First-principles data

DFT-r2SCAN run on GaAlO3 [R3c] finished: volumetric mass density = 5.32 g/cc, decomposition energy (negative if stable) = 15 meV atom⁻¹, cohesion energy = 5.67 eV/atom
DFT-r2SCAN run on SrIrO3 [P6322] finished: volume per atom = 14.3 Å3/atom
DFT-r2SCAN run on Yb6Cu22Zn [Immm] finished: K0 = 95 GPa
DFT-r2SCAN run on Bi2MgS4 [Pnma] finished: magnetization M = 0.00 μB/atom
r2SCAN+U run on K2NaCrF6 [Fm-3m] finished: K0 = 52 GPa
DFT-r2SCAN run on Mn20Co59 [I-4] finished: volumetric mass density = 8.30 g/cc, decomposition energy (negative if stable) = 37 meV atom⁻¹, cohesion energy = 4.42 eV/atom, density of states at the Fermi level = 0.60 per eV per atom
DFT-HSE06 run on orthorhombic Cu3AsS4 finished: magnetization M = 0.00 μB/atom
DFT-r2SCAN run on Bi2HgO2SeS [Pmm2] finished: volume per atom = 20.2 Å3/atom
DFT-r2SCAN run on Sc3Hf7C9 [R-3m] finished: K0 = 197 GPa
DFT-HSE06 run on CuIn2AsSe2 [I-4m2] finished: calculated Eg = 0.52 eV
DFT-r2SCAN run on Y3Zr2Sn2Sb [Cmcm], (110) surface (remark: on (110), C next to Zr, H to Y and Zr) finished: dissociative adsorption barrier of gas-phase CH4 (r2SCAN) = 0.42 eV, r2SCAN CH4* dissociation barrier = 0.50 eV, transition-state energy ETS for dissociative adsorption of CH4 (r²SCAN) = 0.42 eV
DFT-r2SCAN run on Pd3B [C2/m] finished: shear modulus G = 29 GPa, Young modulus = 81 GPa
DFT-r2SCAN run on BaSrScGaSnO3 [P4/nmm] finished: formation enthalpy = -2.42 eV/atom
DFT-r2SCAN run on Mo2NiRu [I4/mmm] finished: formation enthalpy = 0.01 eV/atom
r2SCAN+rVV10 run on SnO2 (tin dioxide) [P-3m1] finished: volume per atom = 13.2 Å3/atom [experiment: SnO2 (P42/mnm): volume = 11.97 Å³/atom (diffraction)]
RPBE run on CsPd4TeSe [Amm2] (remark: on (001)) finished: DFT-RPBE potential of zero charge (pzc) = -2.33 V, Cdl (RPBE) = 11.2 μF/cm²
DFT-r2SCAN run on Ba3SrTi6HO13 [Cmmm] finished: surface energy γ of the lowest-energy face in its most stable termination = 0.40 J m-2
r2SCAN+U+rVV10 run on ordered Na0.4Li0.6FeO2 [R-3m] (remark: the magnetic order is undecided) finished: largest atomic magnetic moment = 4.01 μ_B, saturation magnetic polarisation Js = 0.00 T, lowest energy among non-FM spin configurations, referenced to FM = -2 meV per magnetic atom
DFT-r2SCAN run on B7N5 [C2/m] finished: formation enthalpy = -0.91 eV/atom
DFT-r2SCAN run on Zr2CuSb3 [P21/m], spin-unpolarized finished: calculated Eg = 0.00 eV
DFT-r2SCAN run on KSiON [P212121] finished: volume per atom = 13.5 Å3/atom
r2SCANh run on PoTe15O48 [R-3] finished: volume per atom = 11.5 Å3/atom
HSE06, as a correction to r2SCAN run on Cs2PrTe2I (01-12) [P-3m1], against: GaAs (remark: 4f levels left out) finished: HSE06 ionisation potential (IP) = 4.73 eV, EA (HSE06) = 2.45 eV
DFT-r2SCAN run on (H3O)3Cd3(HCl)3I6ClF2 [Cm], (001) surface finished: ionisation potential from a semi-local functional = 6.41 eV, semilocal electron affinity χ = E_vac − EC = 3.82 eV
DFT-r2SCAN run on Mg5Rh4Hg2 [I4/mmm] finished: formation enthalpy = -0.40 eV/atom
DFT-r2SCAN run on Fe13Ga3 [Amm2] finished: formation enthalpy = -0.08 eV/atom
DFT-r2SCAN run on Pd2Pt2Cu [R-3m] finished: volume per atom = 14.5 Å3/atom
r2SCAN+rVV10 run on Na7TlCl8 [Fm-3m] finished: shear modulus G = 15 GPa, Young modulus = 38 GPa
DFT-r2SCAN run on GdHfTaO6 [P21/c] finished: formation enthalpy = -3.57 eV/atom
DFT-r2SCAN run on CaYPt2Sb2 [P-4m2] (remark: with spin-orbit coupling) finished: decomposition energy (negative if stable) = 61 meV atom⁻¹
r2SCAN+rVV10 run on Cu3Mg3HgSbO8 [R-3m] finished: calculated Eg = 1.51 eV
DFT-r2SCAN run on KTl3UO5 [Cm] finished: volumetric mass density = 8.19 g/cc, cohesion energy = 4.66 eV/atom